Simulation summary

With r2SCAN+rVV10, we obtain for Li2MoTe4 [I-42m, No. 121] a volume of 32.6 Å^3/atom.
With EAM (force field), we obtain for Ti2TaCu6 [P6/mmm, No. 191] a volume of 13.9 Å^3/atom.
Calculations on Nb8Ni3Au [C2/m, No. 12] with MACE-MPA-0 (machine-learned potential) yield a volume of 16.3 Å^3/atom.
With HISS, we obtain for CaTiCl5 [C2/c] a volume of 27.0 Å^3/atom.
With PET-OMAD-S+D3(BJ) (machine-learned potential), we obtain for ordered BCl1.5I1.5 [P-6, No. 174] (at 1.5 GPa) a volume of 27.2 Å^3/atom.
With MACE-MPA-0 (machine-learned potential), we obtain for CaFeNiSi2 [I-4m2, No. 119] a volume of 15.4 Å^3/atom.
With HSE06+D3, we obtain for C4H20B4Cl2N2O6 [P-1, No. 2] (+0.8% uniaxial strain along [010]) a volume of 9.5 Å^3/atom.
With Hartree-Fock, we obtain for ordered Cd0.125Hg0.375Zn0.5Se [P3m1, No. 156] (-1.6% biaxial strain in the (10-10) plane) a volume of 27.8 Å^3/atom.
With r²SCAN, we obtain for Pb3Sn2HgSe6 [C2/m, No. 12] a volume of 28.0 Å^3/atom.
With MACE-MPA-0+D3(BJ) (machine-learned potential), we obtain for As6S2Te7 [C2/m, No. 12] a volume of 25.6 Å^3/atom.
Calculations on ordered PtTaS0.5Se3.5 [P3m1, No. 156] with r2SCAN+D3(BJ) yield a volume of 21.9 Å^3/atom.
With r2SCAN+SOC, we obtain for CuSnBi [R-3m] (at 3 GPa) a volume of 23.5 Å^3/atom.
With r²SCAN, we obtain for AuVS2 [R-3m] (at 10 GPa) a volume of 15.6 Å^3/atom. Experiment gives AuVS2 (P63/mmc) at ambient pressure a volume of 16.49 Å³/atom (diffraction).
With rigid-ion Morse (force field), we obtain for Mg14Si5O24 [Pbam, No. 55] (+1% biaxial strain in the (001) plane) a volume of 10.2 Å^3/atom. Experiment gives unstrained Mg14Si5O24 (Pbam) a volume of 9.72 Å³/atom (diffraction).
With r2SCAN+rVV10, we obtain for PbSn2Se3 [Immm, No. 71] (+2.25% biaxial strain in the (001) plane) a volume of 28.3 Å^3/atom.
With GGA-PBEsol, we obtain for Ir3CuZn4 [Cmcm, No. 63] (remark: doubtful: it relaxed to a cell whose proportions differ from the given one's by over 8%) a volume of 13.1 Å^3/atom.
Calculations on Nb4Re [I4/m] with GGA-PBEsol yield a volume of 16.7 Å^3/atom.
With HSE, we obtain for MgCd6S7 [R3m, No. 160] (-0.75% biaxial strain in the (0001) plane) a volume of 24.9 Å^3/atom.
With HSE, we obtain for Hf2ZrCo [Cmc2_1, No. 36] a volume of 19.5 Å^3/atom.
With r²SCAN, we obtain for NaLaZr2O6 [R3, No. 146] a volume of 13.6 Å^3/atom.
With r2SCAN+D3(BJ), we obtain for C6F15P [R-3, No. 148] (at 4.5 GPa) a volume of 10.4 Å^3/atom. In the lab, C6F15P (R-3) at ambient pressure shows a volume of 12.85 Å³/atom (100 K, diffraction).
Calculations on Ca3Al3Sn2NbO14 [P321, No. 150] with MACE-MPA-0 (machine-learned potential) yield a volume of 13.3 Å^3/atom.
Calculations on LaSH [P-6m2, No. 187] with PET-OMAD-S (machine-learned potential) yield a volume of 17.8 Å^3/atom.
With r²SCAN, we obtain for Pd8Sn2Bi [C2/m, No. 12] a volume of 17.0 Å^3/atom.
With r²SCAN, we obtain for Ca2VO4 [Pbam] (spins ferromagnetic) a volume of 12.0 Å^3/atom.
Calculations on ordered GdTa0.5Nb0.5O4 [P2, No. 3] with SevenNet-0 (machine-learned potential) yield a volume of 13.0 Å^3/atom.
Calculations on Be2Mg5ZnS8 [C2] with SG4 yield a volume of 19.6 Å^3/atom.
With GGA-PBEsol, we obtain for Sn3Pb5O8 [Cm] a volume of 18.4 Å^3/atom.
With r²SCAN, we obtain for Ba2LaAu [Pmmn] a volume of 45.0 Å^3/atom.
With GGA-PBEsol, we obtain for W2Co3PtNi2 [Pmm2, No. 25] a volume of 12.0 Å^3/atom.
With GGA-PBEsol, we obtain for PbSiGe2 [Pmm2, No. 25] a volume of 26.1 Å^3/atom.
With PET-OMAD-S (machine-learned potential), we obtain for CaLi2Ga [Fm-3m] a volume of 19.2 Å^3/atom.